[Boltzmann equation in PET-MAD, on a structure that the potential relaxed and DFT didn't] indium(II) telluride (InTe) (space group R3m, no. 160), temperature: 300: share of the lattice thermal conductivity that is tunnelling between modes at 300 K by the Boltzmann equation in a learned potential = 0.44 %, share of the heat-carrying phonons' scattering that is by four-phonon collisions at 300 K by the Boltzmann equation in a learned potential = 16.2 %, free path beyond which half of the heat is carried at 300 K by the Boltzmann equation in a learned potential = 86.5 nm, lattice thermal conductivity along a at 300 K by the Boltzmann equation in a learned potential = 7.71 W/(m K), lattice thermal conductivity along b at 300 K by the Boltzmann equation in a learned potential = 7.71 W/(m K), lattice thermal conductivity along c at 300 K by the Boltzmann equation in a learned potential = 0.91 W/(m K) [experiment: InTe (I4/mcm): thermal conductivity = 0.5 W/(m K) (300 K, lattice part, approximate), thermal conductivity = 1.2 W/(m K) (single crystal, along c, 300 K, less the electrons' part, PPMS thermal transport option)]